First-principles data

Crystal; Space group; Method; Remark; Cell volume per atom [A^3/atom]; experiment
cubic Ag3Pd; Pm-3m, cubic; GGA-PBEsol; -; 16.0; -
orthorhombic ordered PdGe0.5Si0.5; Pmn2_1, orthorhombic; PET-OMAD-S (machine-learned potential); -; 15.2; -
monoclinic CaBAs; C2/m, monoclinic; r²SCAN; -; 21.5; -
rhombohedral NiPt; R-3m, rhombohedral; MEAM (force field); -; 13.2; -
calcite (calcium carbonate); -; r²SCAN; -; 12.3; volume = 12.26 Å³/atom (diffraction)
B3 beryllium telluride; -; r2SCAN+D4; -; 22.4; -
orthorhombic Hg2GeO4; Fddd, orthorhombic; LDA; -; 13.8; volume = 14.35 Å³/atom (diffraction)
orthorhombic Fe3Ir4In; Pmmm, orthorhombic; SevenNet-l3i5 (machine-learned potential); doubtful: it relaxed to a cell whose proportions differ from the given one's by over 8%; 14.3; -
CrCo; P4/mmm; GGA-PBE; -; 10.8; -
monoclinic BaGa2As2; P2_1/c, monoclinic; PET-OMat-S (machine-learned potential); -; 26.9; volume = 25.62 Å³/atom (200 K, diffraction)
rhombohedral NaLiTaNbS6; R3, rhombohedral; MACE-MPA-0 (machine-learned potential); -; 21.1; -
orthorhombic SnPbZrTiO6; Pmm2, orthorhombic; r²SCAN; -; 13.7; -